{"formula": "Ni₂Cu₂Al₃ intermetallic", "sg": "I4mm, tetragonal", "xc": "PET-MAD-S 1.6 (machine-learned potential)", "average volume per atom [Å3/atom]": 12}
{"formula": "fcc iron", "sg": "Fm3̄m, cubic", "case": "ε_[110] = -1%, uniaxial", "xc": "DFT-LDA", "calculated band gap E_g [eV]": 0.0, "experiment": "unstrained Fe (gamma, Fm-3m): band gap = 0 eV (metallic, no gap)"}
{"formula": "Fe5In", "sg": "P4/mmm", "xc": "DFT (PBEsol)", "remark": "doubtful", "theoretical density [g/cm^3]": 8.822, "average nearest-neighbour interatomic distance [angstrom]": 2.466, "cell parameter a [angstrom]": 2.893}
{"formula": "C₂₂H₁₄N₂", "sg": "P2₁/c, monoclinic", "xc": "PBEsol+D3", "average volume per atom [Å3/atom]": 9, "experiment": "volume = 9.59 Å³/atom (293 K, diffraction)"}